Calculated properties

Experimentally, Al3GaN4 (alloy, P63mc) has a band gap of 5.2 eV (film, doped, 295 K, photoluminescence). Al3GaN4 in Pm-3m (at 6 GPa) was studied in GW (G₀W₀@PBE), where its calculated band gap equals 3.56 eV.
Within GW (G₀W₀@PBE), Al2BIn3N6 in P31m, No. 157 is found to have a calculated band gap of 1.43 eV.
Within HSE06@PBE, the calcium aluminum hafnium oxide CaAl2HfO6 in Imm2, No. 44 is found to have a calculated band gap of 6.10 eV.
potassium niobate in Amm2, No. 38 (starting from the Pm structure) was studied in HSE06@PBE, where its calculated band gap equals 4.02 eV.
Within PBE+SOC, a sheet of CdO (+1.2% biaxial strain in its plane) is found to have a calculated band gap of 0.00 eV.
ordered Ba1.5Sr0.5OBr2 in Cm, No. 8 (at the lattice parameters of Ba3SrO2I4) was studied in HSE06@PBE, where its calculated band gap equals 4.53 eV.
N8Si5Zr in Pm, No. 6 was studied in HSE06@PBE, where its calculated band gap equals 4.01 eV.
Within DFT-HSE06, AlAs4B3 in P-43m, No. 215 (under biaxial strain of -4.5% in the (001) plane) is found to have a calculated band gap of 0.98 eV.